Calculated properties

According to r2SCAN, Ti6Ge5 in Ibam has an enthalpy of formation of -0.71 eV per atom. Experimentally, it has a formation enthalpy of -772 kJ/mol (give or take 0.052, by the third law with an estimated entropy, at 298 K, by Knudsen effusion mass spectrometry).